Computed values

We ran AFQMC on the volume (with the RPA's size correction and r2SCAN's curve) on LiBeSb (P63mc) and found that its volume by AFQMC is 16.61 Å³ per atom and its bulk modulus by AFQMC is 62 GPa. When it is measured, the volume is 16.78 Å³/atom (diffraction). When rhombohedral K₂Mg(CO₃)₂ (R3̄m, No. 166) is calculated with AFQMC on the volume (with the RPA's size correction and r2SCAN+rVV10's curve), the volume by AFQMC is 11.87 Å³ per atom and the bulk modulus by AFQMC is 53 GPa. In the lab, K2Mg(CO3)2 (R-3m) shows a bulk modulus of 57 GPa (single crystal, synchrotron single-crystal XRD in a diamond-anvil cell).